Au₃LuSb₄Sm₂ in I-42d
functional: r²SCAN
bulk elastic modulus: 86 GPa

rhombohedral lanthanum tungsten nitride
functional: evGW0 from r²SCAN
evGW0 direct band gap: 2.28 eV
lab value: smallest direct gap 2.2 eV (powder)

Mg2NiW2TeO12 in P2/c
functional: HSE06
crystal density: 6.73 g cm⁻³
decomposition energy ΔEd (compound minus competing phases): -4 meV/atom

strontium selenate in Ia-3d
functional: PBEsol
crystal density: 4.14 g cm⁻³
decomposition energy ΔEd (compound minus competing phases): 108 meV/atom
lab value: SrSeO4 (orthorhombic): density 4.23 g/cm³

Sr2TaO4 in I4/mmm
functional: r²SCAN
G-modulus: 67 GPa
Young's modulus (Y): 174 GPa

PtS in P42/m
functional: r²SCAN
G-modulus: 56 GPa
Young's modulus (Y): 150 GPa

Ir₂Mo in Pnma
functional: r²SCAN
rms Fermi velocity: 4.53 10⁵ m/s
plasma frequency along the a axis: 4.44 eV
b-axis plasma energy ħω_p: 3.31 eV
c-axis plasma frequency: 3.57 eV

caesium platinide in P6₃/mmc
functional: r²SCAN+rVV10
formation enthalpy: -0.1 eV per atom